r²SCAN run on YTaN2O (Pmc21), Lu substituting for Y (next to 6 N and 2 O), 1 in 8 finished: calculated largest energy gap near the Fermi level = 1.855 eV, calculated highest occupied to lowest unoccupied eigenvalue gap = 1.855 eV [experiment: undoped YTaN2O (alloy, Pnma): band gap 2.1 eV (diffuse reflectance)]
HSE06 run on ordered CdS0.875Se0.125 (R3m), neutral interstitial hydrogen atom, 48 atoms per supercell (remark: doubtful: the k-mesh, or the interpolation on it, may be too coarse) finished: calculated largest energy gap near the Fermi level = 1.623 eV
r²SCAN run on Sn2Ge2Se3Te (Pm), Bi substituting for Se (site 4 of 6), 1 in 12 finished: calculated largest energy gap near the Fermi level = 0.734 eV, calculated highest occupied to lowest unoccupied eigenvalue gap = 0.000 eV
HSE06 run on palladinite (palladium monoxide), phosphorus at the oxygen position, on 1 of 16 sublattice sites finished: calculated largest energy gap near the Fermi level = 0.727 eV, calculated highest occupied to lowest unoccupied eigenvalue gap = 0.000 eV [experiment: undoped PdO (P42/mmc): band gap 1.0 eV]
HSE06 run on Cd3Hg2ZnSe6 (Pm), Al substituting for Hg (site 2 of 2), 1 in 4 finished: calculated largest energy gap near the Fermi level = 0.902 eV, calculated highest occupied to lowest unoccupied eigenvalue gap = 0.000 eV
r²SCAN+rVV10 run on BaSr3Zr4O12 (Pm) finished: calculated largest energy gap near the Fermi level = 4.134 eV, calculated highest occupied to lowest unoccupied eigenvalue gap = 4.134 eV
HSE06 run on TlCr5S8 (C2/m), neutral Cr vacancy (site 3 of 3), 28-atom cell (remark: not the ground state; doubtful) finished: calculated largest energy gap near the Fermi level = 0.659 eV, largest local spin magnetic moment μ_spin = 2.951 Bohr magnetons
TPSSh run on Ta2VO6 (C2/m), neutral Ta vacancy, 36-atom cell finished: calculated largest energy gap near the Fermi level = 1.601 eV, calculated highest occupied to lowest unoccupied eigenvalue gap = 1.601 eV, cell spin magnetic moment = 7 Bohr magnetons, largest local spin magnetic moment μ_spin = 1.937 Bohr magnetons
HSE06 run on tetragonal AIS, vanadium at the silver position, with 10% vanadium (remark: doubtful: the moment doesn't fit the electron count, so bands are partly filled on this k-mesh) finished: calculated largest energy gap near the Fermi level = 0.537 eV, calculated highest occupied to lowest unoccupied eigenvalue gap = 0.000 eV, cell spin magnetic moment = 3.75 Bohr magnetons, largest local spin magnetic moment μ_spin = 2.829 Bohr magnetons [experiment: undoped AgInS2 (chalcopyrite, I-42d): band gap 1.88 eV (300 K, direct)]
HISS run on orthorhombic GeS (Pnma), Sn substituting for Ge, 1 in 16 finished: calculated largest energy gap near the Fermi level = 1.955 eV, calculated highest occupied to lowest unoccupied eigenvalue gap = 1.955 eV [experiment: undoped GeS (Pnma): band gap 1.6 eV]
GAM run on ScIn4GaN6 (P3), neutral indium monovacancy (site 1 of 2), 36 atoms per supercell finished: calculated largest energy gap near the Fermi level = 0.238 eV, calculated highest occupied to lowest unoccupied eigenvalue gap = 0.238 eV
r²SCAN+rVV10 run on ordered Cd0.875Hg0.125S (P3m1), neutral sulfur monovacancy (site 8 of 8), 48 atoms per supercell finished: calculated largest energy gap near the Fermi level = 1.177 eV, calculated highest occupied to lowest unoccupied eigenvalue gap = 1.177 eV